Computed values

When TiMnRhSn [F$\bar{4}$3m, No. 216] is calculated with DFT (r2SCAN), the fractional change in magnetic moment per fractional change in volume is 0.92 and the modulus of hydrostatic compression is 145 GPa.

When WFe$_{2}$Pt$_{3}$ [P4/mmm, No. 123] is calculated with DFT (r2SCAN), the fractional change in magnetic moment per fractional change in volume is 0.42 and the modulus of hydrostatic compression is 240 GPa.

We ran DFT (r2SCAN) on NiFe$_{2}$S$_{4}$ [Fd$\bar{3}$m, No. 227] and found that its fractional change in magnetic moment per fractional change in volume is 2.14 and its modulus of hydrostatic compression is 109 GPa.

When Sr2Cu2CoO2S2 [I4/mmm] is calculated with DFT (r2SCAN), the fractional change in magnetic moment per fractional change in volume is 0.09 and the modulus of hydrostatic compression is 86.0 GPa.

When SrNi$_{2}$GeN [Cmcm, No. 63] is calculated with DFT (r2SCAN), the fractional change in magnetic moment per fractional change in volume is 2.26 and the modulus of hydrostatic compression is 111 GPa.

When Ti6Co7Ga16 [I4/mmm] is calculated with DFT (r2SCAN), the fractional change in magnetic moment per fractional change in volume is 11.0.

We ran DFT (r2SCAN) on Ni$_{5}$Cu$_{2}$Zn$_{2}$ [C2/m, No. 12] and found that its fractional change in magnetic moment per fractional change in volume is 5.79 and its modulus of hydrostatic compression is 181 GPa.

When TaMn$_{2}$Ni$_{9}$ [P4/mmm, No. 123] is calculated with DFT (r2SCAN), the fractional change in magnetic moment per fractional change in volume is 0.60 and the modulus of hydrostatic compression is 201 GPa.

When VIr3Al2 [P4/mmm] is calculated with DFT (r2SCAN), the fractional change in magnetic moment per fractional change in volume is 3.66 and the modulus of hydrostatic compression is 255 GPa.

When Fe$_{2}$VO$_{3}$(PO$_{4}$) [Cm, No. 8] is calculated with r2SCAN+U, the fractional change in magnetic moment per fractional change in volume is -0.02 and the modulus of hydrostatic compression is 117 GPa.

When LuFe$_{4}$Ge$_{2}$ [Pnnm, No. 58] is calculated with DFT (r2SCAN), the fractional change in magnetic moment per fractional change in volume is 0.82 and the modulus of hydrostatic compression is 125 GPa. Experiment gives LuFe4Ge2 (ZrFe4Si2-type, P42/mnm) a bulk modulus of 160 GPa (high-pressure powder x-ray diffraction).

We ran DFT (r2SCAN) on Ni$_{6}$Pt$_{5}$Ga [Immm, No. 71] and found that its fractional change in magnetic moment per fractional change in volume is 1.36 and its modulus of hydrostatic compression is 221 GPa.